Calculated properties

formula & symmetry & system & functional & cell volume per atom [Å3/atom] & experiment \\
\hline
cubic Na3TeF & Pm-3m & - & r²SCAN+D4 & 20 & - \\
rhombohedral K2ZnGeCl6 & R3 & - & PET-OMAD-S (machine-learned potential) & 31 & - \\
orthorhombic intermetallic TiRh & Cmmm & - & TPSS & 15 & TiRh (P4/mmm): volume 14.60 Å³/atom (diffraction) \\
MgCdAs4 & F222 & - & LDA & 23 & - \\
TiGeO4 & Cmmm & - & PET-MAD-S 1.6 (machine-learned potential) & 10 & - \\
trigonal intermetallic CoAuCu & P3m1 & - & EAM (force field) & 14 & - \\
monoclinic MgV2O2F8 & C2/m & - & HSE06+D3(BJ) & 14 & - \\
Ag5Al & P4/mmm & at 6 GPa & HSE06 & 16 & - \\
trigonal SrRuTeO6 & P312 & 20 GPa & r2SCAN & 12 & - \\
orthorhombic indium sulfide InS & Pnnm & - & PET-MAD-S 1.6 (machine-learned potential) & 25 & volume 23.29 Å³/atom (diffraction) \\
rhombohedral Ru4GeSi3 & R3 & 2 GPa & BEEF-vdW & 14 & - \\
monoclinic scandium indium aluminum nitride ScInAl2N4 & C2/m & biaxial ε∥ = +1.6%, (100) plane & r2SCAN & 10 & - \\
triclinic Cs2SeSO5 & P1 & - & r2SCAN & 24 & - \\
trigonal La2O2Se & P-3m1 & 1 GPa & PBEsol & 20 & La2O2Se (P-3m1) at ambient pressure: volume 20.44 Å³/atom (diffraction) \\
GdIr2Ga2 & I4/mmm & - & MACE-MPA-0 (machine-learned potential) & 18 & - \\
tetragonal intermetallic Ga3In2Bi5 & I-4m2 & - & r2SCAN & 35 & - \\